First-principles data

formula; space group; case; functional; remark; result; measured
Au₂CrPd₃; P2/m, #10; Pt_Pd (next to 6 Au, 2 Cr and 4 Pd), 1 in 12; DFT (LDA); -; "density of states within about 0.4 eV of the Fermi energy 0.886 states/eV per atom; M_tot per cell 0.000 Bohr magnetons; maximum local spin moment 3.061 Bohr magnetons"; -
NaBa2Ta3O9; P-3m1; S substituting for O (4-fold site), 1 in 18; DFT (LDA); -; density of states within about 0.4 eV of the Fermi energy 0.207 states/eV per atom; -
Au₃Ba₂GeSn₄; P4̄m2, #115; neutral Va_Sn (site 2 of 3), 30-atom cell; DFT-HSE06; -; density of states within about 0.4 eV of the Fermi energy 0.336 states/eV per atom; -
C₄Nb₃W; Fmm2, #42; -; HSE12; -; density of states within about 0.4 eV of the Fermi energy 0.373 states/eV per atom; -
L10 CoNi; P4/mmm, #123; neutral Oᵢ, 32-atom cell; DFT-PBEsol; -; "density of states within about 0.4 eV of the Fermi energy 1.170 states/eV per atom; degree of spin polarisation around E_F -64.57 %; maximum local spin moment 1.663 Bohr magnetons"; -
ordered Mg₀.₅Zn₀.₅Ni₂; F4̄3m, #216; neutral Ni_Zn, 24-atom cell; DFT (LDA); -; density of states within about 0.4 eV of the Fermi energy 1.057 states/eV per atom; -
Cu₂LaLuO₅; Cm, #8; -; DFT-r2SCAN; -; density of states within about 0.4 eV of the Fermi energy 0.232 states/eV per atom; -
BaSc4Al5; P4/mmm; Sn substituting for Al (site 3 of 3), 1 in 20; BEEF-vdW; -; density of states within about 0.4 eV of the Fermi energy 0.667 states/eV per atom; -
AlGa₂Hf₂; Fdd2, #43; neutral Al_Hf, 30-atom cell; DFT-r2SCAN; -; density of states within about 0.4 eV of the Fermi energy 0.425 states/eV per atom; -
L12 Pt3Ag; Pm-3m; Sc substituting for Ag, 1 in 8; DFT-HSE06; -; density of states within about 0.4 eV of the Fermi energy 0.631 states/eV per atom; -
Ga₂In₅Sn₄; C2/m, #12; Ge_Sn (8-fold site), 1 in 12; r2SCAN+SOC; -; density of states within about 0.4 eV of the Fermi energy 0.442 states/eV per atom; -
In₅Rh; Pmma, #51; neutral Va_In (site 1 of 4), 24-atom cell; DFT-PBEsol; -; density of states within about 0.4 eV of the Fermi energy 0.435 states/eV per atom; -
L10 NiPt; P4/mmm; -; SOGGA; -; "density of states within about 0.4 eV of the Fermi energy 1.532 states/eV per atom; degree of spin polarisation around E_F -35.16 %; maximum local spin moment 0.722 Bohr magnetons"; Ni0.5Pt0.5 (alloy, Fm-3m): ordered moment = 0.28 μB (for Ni, magnetic diffuse neutron scattering)
Ga₃La₄Ni; Pmm2, #25; Y_La (9-fold site), 1 in 16; DFT-PBEsol; -; density of states within about 0.4 eV of the Fermi energy 0.996 states/eV per atom; -
NbPtRh₂; P4/mmm, #123; -; r2SCAN+D3(BJ); -; density of states within about 0.4 eV of the Fermi energy 0.550 states/eV per atom; -
In₃Mg₃NiRh₂; P6̄2m, #189; neutral Ni_Rh, 27-atom cell; DFT-r2SCAN; -; density of states within about 0.4 eV of the Fermi energy 0.453 states/eV per atom; -
WTiMo2S8; Imm2; neutral Ti-on-Mo antisite, 24-atom cell; DFT (LDA); -; density of states within about 0.4 eV of the Fermi energy 0.539 states/eV per atom; -
HfTiZr4N2; C2/m; -; DFT-HSE06; -; density of states within about 0.4 eV of the Fermi energy 0.392 states/eV per atom; -
IrRh₅VW; Amm2, #38; -; MS-B86bl; -; "density of states within about 0.4 eV of the Fermi energy 0.626 states/eV per atom; energy of mixing ΔE_mix (reference states: W₂IrRh₅ and V₂IrRh₅, both in space group Amm2) -6.014 meV per atom"; -
Ag₃Al₄Ba₂Ga; C222, #21; Ca_Ba, 1 in 6; DFT-HSE06; -; density of states within about 0.4 eV of the Fermi energy 0.442 states/eV per atom; -
PuRu2; Fd-3m; Pd substituting for Ru, 1 in 16; DFT-PBEsol; -; "density of states within about 0.4 eV of the Fermi energy 2.242 states/eV per atom; degree of spin polarisation around E_F 61.86 %; M_tot per cell 32.81 Bohr magnetons; maximum local spin moment 4.601 Bohr magnetons"; -
AgCuIn₈Ni₂; P422, #89; Fe_Ni (site 2 of 2), 1 in 4; DFT-HSE06; -; "density of states within about 0.4 eV of the Fermi energy 0.347 states/eV per atom; degree of spin polarisation around E_F 0.10 %; M_tot per cell 3.364 Bohr magnetons; maximum local spin moment 3.096 Bohr magnetons"; -
RuTa₃; P4/mmm, #123; -; DFT-r2SCAN; -; density of states within about 0.4 eV of the Fermi energy 0.496 states/eV per atom; -
Ta₃W₅; Im3̄m, #229; neutral Va_W (next to 6 Ta and 2 W), 32-atom cell; HISS; -; density of states within about 0.4 eV of the Fermi energy 0.519 states/eV per atom; -
Ca₄SnZn₃; R3̄m, #166; Ga_Zn (8-fold site), 1 in 12; r2SCAN+SOC; -; density of states within about 0.4 eV of the Fermi energy 0.522 states/eV per atom; -
Co7Ge4; P-6m2; Pt substituting for Co (site 1 of 4), 1 in 21; DFT-r2SCAN; -; "density of states within about 0.4 eV of the Fermi energy 0.768 states/eV per atom; degree of spin polarisation around E_F -39.98 %; M_tot per cell 17.4 Bohr magnetons; maximum local spin moment 1.667 Bohr magnetons"; -
Sr8MgIn2; Immm; Al substituting for In, 1 in 6; r2SCAN+SOC; -; density of states within about 0.4 eV of the Fermi energy 0.799 states/eV per atom; -
LuFe4Cu3O12; Im-3; Pt substituting for Cu, 1 in 6; DFT-PBEsol; -; "density of states within about 0.4 eV of the Fermi energy 0.655 states/eV per atom; degree of spin polarisation around E_F -33.90 %; M_tot per cell 11.77 Bohr magnetons; maximum local spin moment 1.296 Bohr magnetons"; -
Ge₂IrMg₄Rh; P6̄m2, #187; Si_Ge (next to 3 Ir), 1 in 8; DFT-r2SCAN; doubtful; density of states within about 0.4 eV of the Fermi energy 0.250 states/eV per atom; -
Fe₆Ge₂Si; P31m, #157; -; DFT-r2SCAN; -; "density of states within about 0.4 eV of the Fermi energy 0.466 states/eV per atom; degree of spin polarisation around E_F -57.05 %; maximum local spin moment 2.666 Bohr magnetons"; -
La₂Pt₃Sn; P6₃/mmc, #194; -; HSE12; -; density of states within about 0.4 eV of the Fermi energy 0.478 states/eV per atom; -
Cu₄Pt₃; R3, #146; -; DFT-HSE06; -; density of states within about 0.4 eV of the Fermi energy 0.423 states/eV per atom; -